Computed values

compound & space group & case & measured & method & remark & result \\
\hline
Mo3Se5Te & Cm & sheet, 2 layers & - & rev-vdW-DF2 & - & cleavage energy 0.36 J/m2 \\
Pb5Se4Te & R-3m, #166 & - & - & r²SCAN & doubtful & hole mass (harmonic mean over directions) 0.121 m_e \\
FeB-type titanium monosilicide (0 0 1) surface & Pnma, #62 & 5.0 Å film & - & PBE & - & surface energy 2.37 J/m2 \\
rutile-type zirconium(IV) oxide (0 0 1) surface & - & 8.1 Å film & bulk ZrO2 (monoclinic, P21/c): smallest direct gap = 5.3 eV (electron energy loss spectroscopy) & HSE06 & - & calculated smallest direct gap 4.655 eV \\
SrBiS2F & P4/nmm, #129 & atomically thin sheet, 1 layer & - & vdW-DF & - & ionization energy 5.26 eV \\
BaSrPI & R3m, #160 & - & - & PBEsol & - & energy of formation -1.53 eV/atom \\
HfTiN2 & Pmmn & (010) surface, 4.4 Å film & - & MACE-MPA-0 (machine-learned potential) & - & surface energy 1.37 J/m2 \\
Ga5P3As2 & R3m & - & - & MACE-MPA-0 (machine-learned potential) & - & energy of formation -0.39 eV/atom \\
Sn4GeS3Te2 & R3m & (010) surface, 4.2 Å film & - & PBEsol & - & calculated smallest direct gap 1.157 eV \\
AlIr & R-3m & (11-20) surface, 4.2 Å film & - & PET-MAD-S 1.6 (machine-learned potential) & - & surface energy 2.33 J/m2 \\
Pd & Fm-3m & Ga substituting for Pd, 1 in 27 & - & PET-OMAD-S (machine-learned potential) & - & substitution energy -2.05 eV \\
CdZnIn4O8 & F-43m, #216 & - & - & HSE06 & - & calculated widest gap near the Fermi level 2.744 eV; calculated gap between filled and empty levels 2.744 eV \\
anhydrous calcium sulfate (1 1 0) surface & F-43m, #216 & 9.1 Å film & - & WC & doubtful: it includes the strain energy of another functional's geometry & surface energy 0.38 J/m2 \\
Sc2YN3 (10-10) surface & P-3m1, #164 & 8.5 Å film & - & PBE & - & work function 3.64 eV \\
ScLiSn & F-43m, #216 & Zn_Li, 1 in 8 & - & PBE & - & substitution energy -0.18 eV \\
MgZnO2 & R-3m, #166 & Cu_Mg, under -1.6% of biaxial strain in the (0001) plane ({111} on the underlying cubic axes), 1 in 7 & - & PBE & - & lattice constant a 2.993 Å; lattice constant c 14.99 Å; mean distance from the doped site to its 6 nearest neighbours 2.138 Å; change in volume per atom 0.299 % \\
BaCaPd4As4 & I4/mmm, #139 & - & - & PBEsol & - & energy of formation -0.73 eV/atom \\
AlBNAs (0 1 0) surface & Cm, #8 & 3.9 Å film & - & r²SCAN & doubtful: it includes the strain energy of another functional's geometry & surface energy 1.62 J/m2 \\
defect stannite zinc indium selenide (1 0 1) surface & - & 5.2 Å film & - & PBE & - & mean distance to the nearest neighbour 2.550 Å; distance between the film's outermost nuclei 3.718 Å; shortest distance between two atoms 2.539 Å \\
Si2GeN4 (0 1 0) surface & P2_1/m, #11 & 5.9 Å film & - & PBE & - & electron affinity 4.49 eV \\
TiMoC2 & R-3m, #166 & neutral V_C, 28-atom cell, from the pure elements & - & PBE & - & defect formation energy -0.35 eV \\
WTiO4 (1 0 0) surface & Pmma, #51 & 7.9 Å film & - & PBEsol & - & density of states within about 0.2 eV of the Fermi level 0.242 states/eV per atom \\
Ti2TaW3 (11-20) surface & P3m1, #156 & 6.7 Å film & - & PET-OMAD-S (machine-learned potential) & - & surface energy 2.71 J/m2 \\
antifluorite dipotassium hexabromoplatinate & - & - & - & r²SCAN & - & calculated smallest direct gap 1.335 eV \\